Calculated properties

PBEsol gives corundum-type indium sesquioxide (space group #167) a lattice constant a of 5.502 Å, a lattice constant c of 14.50 Å, a density of 7.279 g/cm³ and a mean distance to the nearest neighbour of 2.125 Å. Experiment gives it a = 5.487, c = 14.51 Å (α, corundum) and a density of 7.3115 g/cm³ (α, corundum). SevenNet-0 (machine-learned potential) predicts that FeCo2 (space group P-6m2) (at 8 GPa) has a volume of 10 Å³ per atom. TPSS gives orthorhombic ZnSiN2 (space group Pna21) (-0.5% biaxial strain in the (001) plane) a calculated smallest direct gap of 3.785 eV. PBE gives NiCo₂Ag (space group #139) (at the lattice parameters of FeCo₂Ni) a mean distance to the nearest neighbour of 2.497 Å and a mean distance from the Ag site to its 12 nearest neighbours of 2.503 Å. optB88-vdW predicts that boron nitride (BN) (space group #194) (+3.6% biaxial strain in (0001), no Poisson relaxation) (remark: doubtful) has a hole mass (harmonic mean over directions) of 1.230 m_e. PBE gives lanthanum copper oxyselenide (LaCuOSe) (space group #129) a lattice constant a of 4.075 Å, a lattice constant c of 8.833 Å, a density of 6.734 g/cm³, a mean distance to the nearest neighbour of 2.455 Å, a shortest distance from Se to its first shell of neighbours of 2.525 Å and a longest distance from Se to its first shell of neighbours of 2.525 Å. Experiment gives LaCuOSe (P4/nmm) a = 4.067, c = 8.797 Å (diffraction). PET-OMat-S (machine-learned potential) gives ordered InP₀.₅As₀.₂₅Sb₀.₂₅ (space group #115) a volume of 30 Å³ per atom. PET-OMat-S (machine-learned potential) gives Co₃Ir₂Si₁₀ (space group #166) a formation energy of -0.5 eV per atom. PET-MAD-S 1.6+D3(BJ) (machine-learned potential) gives bismuth tellurium chloride (BiTeCl) (space group #186) a formation energy of -0.7 eV per atom. Experimentally, BiTeCl (P63mc) has a formation enthalpy of -165 kJ/mol (give or take 0.023, at 298 K, from vapour pressures). PBEsol gives B2 NiAl (space group Pm-3m) a density of states within about 0.2 eV of the Fermi level of 0.413 states/eV per atom and a mean Fermi velocity of 7.360 10⁵ m/s. PBEsol predicts that λ-manganese(IV) oxide (ferromagnetic) has a largest spin moment on one atom of 2.812 μB. When MnO2 (rutile, P42/mnm) is measured, the ordered moment is 2.34 μB (for Mn, neutron scattering). PBE gives Mg4As2O9 (space group P-3c1) a lowest optical phonon at the zone centre (negative if imaginary) of 88.49 cm⁻¹. PBE predicts that ordered W₀.₅Mo₀.₅O₃ (space group #103) (-1.5% (100) biaxial strain) has a calculated band gap of 0.8 eV. r2SCAN predicts that RuCo5 (space group P2/m) (+1% uniaxial strain along [010]) has a density of states within about 0.2 eV of the Fermi level of 0.733 states/eV per atom, a spin polarisation near the Fermi level of -38.51 % and a largest spin moment on one atom of 1.969 μB. PBEsol+SOC gives B2 iron rhodium a magnetic moment of 2.1 μB per atom. Experimentally, FeRh (Pm-3m) has a saturation moment per atom of 1.85 μB (CsCl-type, polycrystal, 52.0 at.% Rh; high-temperature ferromagnetic phase, extrapolated to 0 K, magnetization). PBE predicts that Ru₃NiSi₈ (space group #221) has a density of states within about 0.4 eV of the Fermi level of 0.456 states/eV per atom. PBEsol predicts that MgHgTe2 (space group Imma) has a calculated band gap of 0.0 eV. PBEsol gives GaIn₂As₃ (space group #119) (+1.2% (001) biaxial strain) a lowest optical phonon at the zone centre (negative if imaginary) of 49.07 cm⁻¹. r2SCAN predicts that orthorhombic magnesium silicon nitride (space group #33) has a mean electronic relative permittivity of 4.085. PET-MAD-S 1.6+D3(BJ) (machine-learned potential) gives sodium tetrathiophosphate (Na₃PS₄) (space group #217) (uniaxial [111] strain of +1.5%) an energy relative to the unstrained cell of 0.102 meV/atom and a uniaxial stress, positive in tension of 0.119 GPa. PBE predicts that molybdenum monoarsenide (MoAs) (space group #109) (-0.5% (001) biaxial strain) has a density of states within about 0.2 eV of the Fermi level of 0.709 states/eV per atom, a mean Fermi velocity of 3.350 10⁵ m/s, an energy relative to the unstrained cell of 0.756 meV/atom and a mean in-plane stress, positive in tension of -1.491 GPa. r2SCAN gives In₂YLaO₆ (space group #123) (remark: doubtful) a hole mass (harmonic mean over directions) of 0.652 m_e. LDA predicts that ordered Mg₀.₅Zn₀.₅O (space group #166) (uniaxial [0001] strain of -1%) has a calculated smallest direct gap of 3.314 eV. Experiment gives Mg0.5Zn0.5O (alloy, P63mc) a band gap of 4.5 eV (film). LDA gives Al₂ZnS₂Se₂ (space group #35) (remark: doubtful) a hole mass (harmonic mean over directions) of 0.603 m_e. r2SCAN gives Mo₅HfCN₅ (space group #156) (-1.5% (112̄0) biaxial strain) a volume of 10 Å³ per atom. PET-OMat-S+D3(BJ) (machine-learned potential) predicts that elemental selenium (Se) (space group #152) has a volume of 25 Å³ per atom. In experiments on Se (P3121), the volume is 27.10 Å³/atom (diffraction). PET-OMat-S+D3(BJ) (machine-learned potential) predicts that HfPtS4 (space group P2/m) (remark: without LO-TO splitting) has a highest zone-center phonon of 353 cm⁻¹. PET-OMat-S (machine-learned potential) predicts that Zn₄ScNaAs₄ (space group #10) (remark: without LO-TO splitting) has a highest zone-center phonon of 221 cm⁻¹. PBE gives rutile-type BeF2 (space group P42/mnm) a mean electronic relative permittivity of 2.313, a long-wavelength refractive index (mean over directions) of 1.521 and a birefringence (extraordinary less ordinary index) of 0.017. As measured, BeF2 (amorphous) has a refractive index of 1.3 (at 1-1.5 um wavelength). PBEsol predicts that Al₂YLaO₆ (space group #156) has a volume of 12 Å³ per atom. LDA predicts that Zn₂MgS₃ (space group #9) (under +1.8% shear between [001] and [010]) has a calculated smallest direct gap of 2.450 eV. r2SCAN gives LiF (space group Fm-3m) (at 2.5 GPa) a lattice constant a of 3.942 Å, a density of 2.813 g/cm³, a mean distance to the nearest neighbour of 1.971 Å, a shortest distance from F to its first shell of neighbours of 1.971 Å, a longest distance from F to its first shell of neighbours of 1.971 Å and a change in volume of -2.775 %. Measurements on LiF (Fm-3m) at ambient pressure find a = 4.018 Å. Measurements on LiF (cubic, Fm-3m) at ambient pressure find a density of 2.635 g/cm³ (293 K).